Task: estimate the r2SCAN+rVV10 result for Bi2Mn2Pd (P3m1).
Answer: site magnetic moment (max.) 4.27 μ_B, saturation magnetisation μ_0M_s 0.40 T, magnitude of the spin polarisation P at the Fermi energy 6 % and energetic preference for ferromagnetism over the lowest-lying alternative ordering -9 meV per magnetic atom

Task: estimate the r2SCAN+U result for CuMn2O4 (Imma).
Answer: site magnetic moment (max.) 3.46 μ_B, magnitude of the spin polarisation P at the Fermi energy 100 % and energetic preference for ferromagnetism over the lowest-lying alternative ordering 8 meV per magnetic atom

Task: estimate the DFT (r2SCAN) result for GdHfLiO4 (C2/m) (remark: the magnetic order is undecided).
Answer: site magnetic moment (max.) 6.85 μ_B, saturation magnetisation μ_0M_s 0.00 T and energetic preference for ferromagnetism over the lowest-lying alternative ordering 0.0 meV per magnetic atom

Task: estimate the r2SCAN+rVV10 result for GeNi3S5 (P21/c).
Answer: site magnetic moment (max.) 0.86 μ_B, saturation magnetisation μ_0M_s 0.00 T, magnitude of the spin polarisation P at the Fermi energy 0.00 % and energetic preference for ferromagnetism over the lowest-lying alternative ordering -40 meV per magnetic atom

Task: estimate the DFT (r2SCAN) result for K3Na2Hf3Ti4Te14 (P-3m1) (remark: the magnetic order is undecided).
Answer: site magnetic moment (max.) 0.99 μ_B, saturation magnetisation μ_0M_s 0.00 T, magnitude of the spin polarisation P at the Fermi energy 0.00 % and energetic preference for ferromagnetism over the lowest-lying alternative ordering 0.0 meV per magnetic atom

Q: What does r2SCAN+U give for LiMnO2 (I41/a)?
A: The site magnetic moment (max.) is 3.36 μ_B, the saturation magnetisation μ_0M_s is 0.00 T and the energetic preference for ferromagnetism over the lowest-lying alternative ordering is -25 meV per magnetic atom.
Experiment gives LiMnO2 (Pmmn) an ordered moment of 3.69 μB (for Mn, 11 K, neutron powder diffraction).

Q: What does DFT (r2SCAN) give for F4Rh3 (P-1) (remark: the magnetic order is undecided)?
A: The site magnetic moment (max.) is 0.33 μ_B, the saturation magnetisation μ_0M_s is 0.03 T, the magnitude of the spin polarisation P at the Fermi energy is 1 % and the energetic preference for ferromagnetism over the lowest-lying alternative ordering is 1 meV per magnetic atom.

Task: estimate the r2SCAN+U result for Al2FeO9Rh3 (P63/mmc) (remark: the magnetic order is undecided).
Answer: site magnetic moment (max.) 3.65 μ_B and saturation magnetisation μ_0M_s 0.00 T

Q: What does r2SCAN+U give for CoMg11Mo12O48 (C2) (remark: the magnetic order is undecided)?
A: The site magnetic moment (max.) is 2.50 μ_B, the saturation magnetisation μ_0M_s is 0.01 T and the energetic preference for ferromagnetism over the lowest-lying alternative ordering is 0.0 meV per magnetic atom.

Task: estimate the r2SCAN+rVV10 result for As4Co3Sn3 (Im-3m).
Answer: site magnetic moment (max.) 0.89 μ_B, saturation magnetisation μ_0M_s 0.17 T, magnitude of the spin polarisation P at the Fermi energy 24 % and energetic preference for ferromagnetism over the lowest-lying alternative ordering 20 meV per magnetic atom

Task: estimate the DFT (r2SCAN) result for Mn3Al9Si (P63/mmc).
Answer: site magnetic moment (max.) 1.95 μ_B, saturation magnetisation μ_0M_s 0.33 T, magnitude of the spin polarisation P at the Fermi energy 5 % and energetic preference for ferromagnetism over the lowest-lying alternative ordering 7.1 meV per magnetic atom

Q: What does DFT (r2SCAN) give for Mn4ScTi (R3m) (remark: the magnetic order is undecided)?
A: The site magnetic moment (max.) is 3.15 μ_B, the saturation magnetisation μ_0M_s is 0.46 T and the magnitude of the spin polarisation P at the Fermi energy is 12 %.

Q: What does DFT (r2SCAN) give for MgMn2Se3 (P63/mcm)?
A: The site magnetic moment (max.) is 4.37 μ_B, the saturation magnetisation μ_0M_s is 0.00 T and the energetic preference for ferromagnetism over the lowest-lying alternative ordering is -121 meV per magnetic atom.

Q: What does DFT (r2SCAN) give for Cu2Mg2O3 (Pm)?
A: The site magnetic moment (max.) is 0.60 μ_B, the saturation magnetisation μ_0M_s is 0.01 T and the magnitude of the spin polarisation P at the Fermi energy is 9 %.

Task: estimate the r2SCAN+U result for CoO2 (I-42d).
Answer: site magnetic moment (max.) 2.80 μ_B, saturation magnetisation μ_0M_s 0.00 T and energetic preference for ferromagnetism over the lowest-lying alternative ordering -657 meV per magnetic atom

Task: estimate the DFT (r2SCAN) result for Mn6NbW (Cmme).
Answer: site magnetic moment (max.) 3.90 μ_B, saturation magnetisation μ_0M_s 0.00 T and magnitude of the spin polarisation P at the Fermi energy 0.00 %

Task: estimate the DFT (r2SCAN) result for ReB2-type MnB2 (P63/mmc).
Answer: site magnetic moment (max.) 0.60 μ_B, saturation magnetisation μ_0M_s 0.00 T, magnitude of the spin polarisation P at the Fermi energy 0.00 % and energetic preference for ferromagnetism over the lowest-lying alternative ordering -11 meV per magnetic atom
In the lab, MnB2 (AlB2 type, P6/mmm) shows a saturation moment per atom of 0.0633 μB. In the lab, MnB2 (P6/mmm) shows an ordered moment of 2.6 μB (for Mn, 77 K).

Q: What does r2SCAN+U give for InMnO5Y (Pnma)?
A: The site magnetic moment (max.) is 2.64 μ_B, the saturation magnetisation μ_0M_s is 0.37 T and the energetic preference for ferromagnetism over the lowest-lying alternative ordering is 1 meV per magnetic atom.

Q: What does DFT (r2SCAN) give for Mn3P (Pm-3m)?
A: The site magnetic moment (max.) is 3.40 μ_B, the saturation magnetisation μ_0M_s is 0.53 T, the magnitude of the spin polarisation P at the Fermi energy is 1 % and the energetic preference for ferromagnetism over the lowest-lying alternative ordering is -73 meV per magnetic atom.

Q: What does r2SCAN+U give for O5VZn3 (P-1)?
A: The site magnetic moment (max.) is 0.72 μ_B, the saturation magnetisation μ_0M_s is 0.00 T and the energetic preference for ferromagnetism over the lowest-lying alternative ordering is -1 meV per magnetic atom.

Task: estimate the DFT (r2SCAN) result for Fe5Pd (Cmmm).
Answer: site magnetic moment (max.) 3.12 μ_B, saturation magnetisation μ_0M_s 2.25 T, magnitude of the spin polarisation P at the Fermi energy 54 % and energetic preference for ferromagnetism over the lowest-lying alternative ordering 156 meV per magnetic atom

Task: estimate the DFT (r2SCAN) result for Nb2O5Zr (P-1) (remark: the magnetic order is undecided).
Answer: site magnetic moment (max.) 0.15 μ_B and saturation magnetisation μ_0M_s 0.02 T

Q: What does r2SCAN+rVV10 give for Bi2NiS6Si (I4/mcm)?
A: The site magnetic moment (max.) is 1.30 μ_B, the saturation magnetisation μ_0M_s is 0.00 T, the magnitude of the spin polarisation P at the Fermi energy is 0.00 % and the energetic preference for ferromagnetism over the lowest-lying alternative ordering is -98 meV per magnetic atom.

Q: What does DFT (r2SCAN) give for CoS6Zr3 (Cm) (remark: the magnetic order is undecided)?
A: The site magnetic moment (max.) is 1.56 μ_B.

Task: estimate the DFT-PBEsol result for VPdGe (Pnma).
Answer: site magnetic moment (max.) 1.30 μ_B, saturation magnetisation μ_0M_s 0.00 T, magnitude of the spin polarisation P at the Fermi energy 0.00 % and energetic preference for ferromagnetism over the lowest-lying alternative ordering -20 meV per magnetic atom

Q: What does DFT (r2SCAN) give for Co2NiPt (Cmcm)?
A: The site magnetic moment (max.) is 2.13 μ_B, the saturation magnetisation μ_0M_s is 1.25 T, the magnitude of the spin polarisation P at the Fermi energy is 54 % and the energetic preference for ferromagnetism over the lowest-lying alternative ordering is 102 meV per magnetic atom.

Q: What does DFT (r2SCAN) give for C2CoV2 (I4/mmm)?
A: The site magnetic moment (max.) is 1.36 μ_B, the saturation magnetisation μ_0M_s is 0.00 T, the magnitude of the spin polarisation P at the Fermi energy is 0.00 % and the energetic preference for ferromagnetism over the lowest-lying alternative ordering is -28 meV per magnetic atom.

Q: What does DFT (r2SCAN) give for CoPd3Sb4Sc4 (P-43m) (remark: the magnetic order is undecided)?
A: The site magnetic moment (max.) is 0.49 μ_B, the saturation magnetisation μ_0M_s is 0.02 T, the magnitude of the spin polarisation P at the Fermi energy is 55 % and the energetic preference for ferromagnetism over the lowest-lying alternative ordering is 3 meV per magnetic atom.

Task: estimate the HSE06+D3 result for AgNO5V (P21/m) (remark: the magnetic order is undecided).
Answer: site magnetic moment (max.) 0.71 μ_B, saturation magnetisation μ_0M_s 0.11 T and energetic preference for ferromagnetism over the lowest-lying alternative ordering 0.0 meV per magnetic atom

Q: What does r2SCAN+rVV10 give for AsKTc (P4/nmm) (remark: the magnetic order is undecided)?
A: The site magnetic moment (max.) is 0.72 μ_B, the saturation magnetisation μ_0M_s is 0.00 T, the magnitude of the spin polarisation P at the Fermi energy is 0.00 % and the energetic preference for ferromagnetism over the lowest-lying alternative ordering is -1 meV per magnetic atom.

Task: estimate the DFT (r2SCAN) result for Ba4HfIr2O12 (R-3m) (remark: the magnetic order is undecided).
Answer: site magnetic moment (max.) 0.99 μ_B and saturation magnetisation μ_0M_s 0.00 T

Task: estimate the DFT (r2SCAN) result for BIrMn (Pnma).
Answer: site magnetic moment (max.) 3.58 μ_B, saturation magnetisation μ_0M_s 0.00 T, magnitude of the spin polarisation P at the Fermi energy 0.00 % and energetic preference for ferromagnetism over the lowest-lying alternative ordering -173 meV per magnetic atom